Calculated properties

| Compound | Symmetry | System | observed | Theory | Remark | Result |
|---|---|---|---|---|---|---|
| AlSe | - | sheet, strained +2% along both in-plane axes | - | DFT (r2SCAN) | - | mean distance to the closest neighbouring atom 2.472 angstrom; thickness between the outermost atoms 4.785 angstrom; shortest Se–X distance (X in the first shell) 2.472 angstrom; distance from Se to its farthest first-shell neighbor 2.472 angstrom |
| ZnInSbTe | R3m | on the lattice of ZnInAsTe | - | optPBE-vdW | doubtful: the gap is so narrow that the bands may be inverted | directionally averaged hole effective mass (harmonic mean) 0.078 m₀ |
| Cr₂SbTe₆ | P-31m | - | - | r2SCAN+rVV10 | - | ΔEf -0.25 eV/atom |
| ordered Rb₀.₅K₀.₅C | Cc | - | - | hybrid DFT (HSE06) | - | total energy with respect to the Pmmn-ordered phase 20.10 meV per atom |
| C₆Br₄O₆Ru₂ | C2/m | +2.4% shear, axes [100] and [010] | - | HSE06+D3 | - | computed band-gap energy 3.55 eV |
| Mg₆S₅Te | R3 | - | - | DFT (r2SCAN) | - | ΔEf -1.53 eV/atom |
| 1T-HfS₂ | - | - | density = 6.03 g/cm³, a = 3.635 Å (CdI2 type) | r2SCAN+D3(BJ) | - | density 6.053 g cm⁻³; mean distance to the closest neighbouring atom 2.534 angstrom; cell parameter a 3.620 angstrom; c-axis lattice parameter 5.864 angstrom; avg. NN distance at the S site (3 neighbors) 2.534 angstrom |
| Ag₂Nb | Immm | - | - | HISS | - | DOS within ~0.2 eV of EF 0.237 states/eV per atom |
| Fe₇TaZr | Cm | - | - | MACE-MPA-0 (machine-learned potential) | - | bulk modulus K 171 GPa |
| LaCsSTe | R3m | - | - | SevenNet-0 (machine-learned potential) | - | ΔEf -1.71 eV/atom |
| PbCO₃ | Pmmn | under 2 GPa | PbCO3 (Pnma) at ambient pressure: volume = 13.50 Å³/atom (diffraction) | rev-vdW-DF2 | - | volume 11.9 Å³ per atom |
| galena (PbS) | - | ε_biax = +1% in the (110) plane, all other strains zero | - | PET-MAD-S 1.6 (machine-learned potential) | - | minimum optical phonon frequency ω_min at the Γ point (imaginary modes negative) 52.87 cm^-1 |
| InAg₂Ni₃ | C2 | under 5 GPa | - | OFR2 | - | computed band-gap energy 0.00 eV |
| C₄H₁₂Br₄FeP | F-43m | ε_biax = +2% in the (001) plane, all other strains zero | - | r2SCAN+D3(BJ) | - | maximum site-projected spin moment 3.865 μ_B; E(ε) − E(0) 0.677 meV per atom; avg. in-plane stress (+ = tension) 0.336 GPa |
| MnCu₂Cl₄ | I-4 | - | - | hybrid DFT (HSE06) | doubtful: two programs disagree under PBEsol | computed band-gap energy 3.14 eV |
| Pb₄CdS₃Se₂ | I4/mmm | - | - | hybrid DFT (HSE06) | - | computed minimum direct energy gap 1.370 eV |